DFT results

Crystal & Space group & Method & Formation energy [eV per atom] & experimental value \\
\hline
HfNi₇As₂ & I4/mmm & r²SCAN & -0.32 & - \\
Ba₂Pt₂Au & Immm & r²SCAN & -0.83 & - \\
CoNi₂Ir & Pmm2 & r²SCAN & 0.02 & - \\
Zr₆VAs₂ & P6̄2m & r²SCAN & -0.66 & - \\
Cs2LiNp3O12 & R-3m & r²SCAN & -2.61 & - \\
Sc₂Ir₂Ga & Immm & r²SCAN & -0.96 & - \\
Ca₅Cu₂In & I4/mcm & r²SCAN & -0.24 & - \\
Rb₄Te₂S₅ & Cm & r2SCAN+rVV10 & -0.87 & - \\
Sr2Rh5Sn4 & Fmmm & r²SCAN & -0.60 & - \\
KLiPaCl₆ & P3̄1c & r2SCAN+rVV10 & -2.27 & - \\
SrCa7Mn5Ti3O23 & P1 & r2SCAN+U & -2.89 & - \\
BaRuAgP & P4/nmm & r²SCAN & -0.73 & - \\
Zr₂Ti₂Zn & C2/c & r²SCAN & -0.07 & - \\
SrPt₂SnSb & P2₁/m & r²SCAN & -0.88 & - \\
FrAgGeO3 & C2/m & r²SCAN & -1.38 & - \\
Li2AcUF8 & I-4 & r2SCAN+U & -3.87 & - \\
RuAuAl₂ & P4/mmm & r²SCAN & -0.61 & - \\
Ba5Nb2O10 & Cmc21 & r²SCAN & -3.09 & - \\
V₂AlC & R3̄m & r²SCAN & -0.50 & V2AlC (P63/mmc): formation enthalpy = -188 kJ/mol (give or take 0.037, at 298 K, from a reaction's equilibrium temperature) \\
Na₂Bi(AsO₄)(CO₃) & P2₁/m & r²SCAN & -1.65 & - \\
In₁₂Ga₂Sn₅ & C2/m & r²SCAN & 0.08 & - \\
RbMo₂PoO₈ & C2/c & r²SCAN & -1.88 & - \\
19H-SiC & P3m1 & r²SCAN & -0.30 & SiC (β, cubic, F-43m): formation enthalpy = -65.3 kJ/mol (298 K) \\
Pd₄Ag & R3̄m & r²SCAN & -0.02 & - \\
Ca3LaMn4O12 & Pm & r2SCAN+U & -2.67 & - \\
Ra₂EuBiO₆ & R3̄ & r²SCAN & -2.42 & - \\
Rb₃HSe & Pm3̄m & r2SCAN+rVV10 & -0.84 & - \\
Na2AgPaS4 & P2/m & r²SCAN & -1.39 & - \\
Rb₃LuCl₆ & R3̄ & r2SCAN+rVV10 & -2.47 & - \\
Na2LiBiMg2O6 & C2/m & r²SCAN & -2.04 & - \\
AgGa & R3̄m & r²SCAN & 0.03 & - \\
Yb₄Os₇Ge₆ & Im3̄m & r²SCAN & -0.34 & - \\